DFT results

InGaN2 in P4/mmm, at 5 GPa by PBE (remark: doubtful) => N(E) within ~0.2 eV of E$_F$ 0.089 states/eV per atom
B1 YS by PBEsol => N(E) within ~0.2 eV of E$_F$ 0.436 states/eV per atom, mean magnitude of the group velocity on the Fermi surface 9.033 10⁵ m/s, shear modulus (VRH average) 50.38 GPa, modulus of elasticity (Hill average) 130.3 GPa, second-order elastic constant C$_{11}$ 266.1 GPa, second-order elastic constant C$_{12}$ 24.56 GPa [measured: shear modulus = 48.9 GPa (from the elastic constants, on a single crystal), Young's modulus = 125.5 GPa (single crystal, isotropic average of ultrasonic single-crystal elastic constants), C11 = 250 GPa, C12 = 20 GPa]
Ti$_4$Ta$_2$CN in P-3m1 by LDA => N(E) within ~0.2 eV of E$_F$ 0.949 states/eV per atom
CuAsF$_4$ in Cmmm by PBE (remark: doubtful) => N(E) within ~0.2 eV of E$_F$ 0.438 states/eV per atom
Hf$_3$TiCN$_3$ in P4mm by MS2 => N(E) within ~0.2 eV of E$_F$ 0.311 states/eV per atom
NiB in P63/mmc by LDA => N(E) within ~0.2 eV of E$_F$ 0.550 states/eV per atom, mean magnitude of the group velocity on the Fermi surface 3.910 10⁵ m/s
ordered InP$_{0.5}$Sb$_{0.5}$ in P-4m2 by PBEsol => N(E) within ~0.2 eV of E$_F$ 0.399 states/eV per atom
Ca$_3$Hf$_3$Al$_2$C$_2$ in P-4m2, [110] axis strained uniaxially by +1% by PBE => N(E) within ~0.2 eV of E$_F$ 0.344 states/eV per atom, strain energy 1.004 meV atom⁻¹, applied uniaxial stress (σ > 0 for tension) 1.591 GPa
Ni4GeSi3 in Pm, -0.75% uniaxial strain along [001] by PBEsol => N(E) within ~0.2 eV of E$_F$ 0.258 states/eV per atom
ZrWSe4 in P2/m by rev-vdW-DF2 => N(E) within ~0.2 eV of E$_F$ 0.547 states/eV per atom
RuCo$_2$Si$_6$ in P-3m1, +2% biaxial strain parallel to (11-20), zero out-of-plane strain by PBEsol => N(E) within ~0.2 eV of E$_F$ 0.385 states/eV per atom, average in-plane stress (tensile positive) 7.662 GPa
Zr$_5$C$_2$N$_3$ in R-3m, +2.4% (0001) biaxial strain by LDA => N(E) within ~0.2 eV of E$_F$ 0.251 states/eV per atom
HfTiSi2 in Cmmm, at 20 GPa by RPBE => N(E) within ~0.2 eV of E$_F$ 0.436 states/eV per atom
ordered Ga$_{0.5}$Al$_{0.5}$BSb$_2$ in Pmm2 by PBE => N(E) within ~0.2 eV of E$_F$ 0.293 states/eV per atom
AgCu$_2$Sn in R3m, P = 4 GPa by r2SCAN => N(E) within ~0.2 eV of E$_F$ 0.205 states/eV per atom
hcp Ni in P6$_3$/mmc by PBEsol => N(E) within ~0.2 eV of E$_F$ 1.965 states/eV per atom, spin polarisation near the Fermi level -82.56 %, shear modulus (VRH average) 90.37 GPa, modulus of elasticity (Hill average) 239.7 GPa, largest local magnetic moment (spin contribution) 0.652 μB, energy relative to fcc 25.79 meV atom⁻¹ [measured: Ni (Fm-3m): shear modulus = 76 GPa (electroformed), ordered moment = 0.62 μB (for Ni, neutron scattering); Ni (fcc, Fm-3m): Young's modulus = 207 GPa (average)]
PtCu2 in Fm-3m, on the lattice of PtAl2 by PBEsol (remark: doubtful) => N(E) within ~0.2 eV of E$_F$ 0.453 states/eV per atom
ordered Sn$_{0.25}$Ge$_{0.75}$ in P3m1 by rev-vdW-DF2 => N(E) within ~0.2 eV of E$_F$ 0.095 states/eV per atom
Ca2Zn3Si in R-3m by PBE => N(E) within ~0.2 eV of E$_F$ 0.476 states/eV per atom
RuNiCuAl in P4mm, +2% uniaxial strain along [001] by RPBE => N(E) within ~0.2 eV of E$_F$ 1.059 states/eV per atom, mean magnitude of the group velocity on the Fermi surface 2.516 10⁵ m/s, strain energy 1.336 meV atom⁻¹, applied uniaxial stress (σ > 0 for tension) 1.572 GPa
KBiRu$_2$O$_6$ in Imm2, -4.5% uniaxial deformation along [001], cell otherwise fixed by r2SCAN => N(E) within ~0.2 eV of E$_F$ 0.259 states/eV per atom, spin polarisation near the Fermi level -96.93 %, largest local magnetic moment (spin contribution) 1.389 μB, applied uniaxial stress (σ > 0 for tension) -14.05 GPa
MoNi$_2$Sn in Fm-3m, +1% (001) biaxial strain by LDA (VWN) => N(E) within ~0.2 eV of E$_F$ 1.299 states/eV per atom, mean magnitude of the group velocity on the Fermi surface 2.236 10⁵ m/s, spin polarisation near the Fermi level 19.17 %, largest local magnetic moment (spin contribution) 0.390 μB
CoNiSi in F-43m by revPBE => N(E) within ~0.2 eV of E$_F$ 1.539 states/eV per atom, mean magnitude of the group velocity on the Fermi surface 1.953 10⁵ m/s, spin polarisation near the Fermi level -64.94 %, largest local magnetic moment (spin contribution) 1.265 μB
WSiC2 in P63mc, -2% biaxial strain in the (11-20) plane by PBE => N(E) within ~0.2 eV of E$_F$ 0.444 states/eV per atom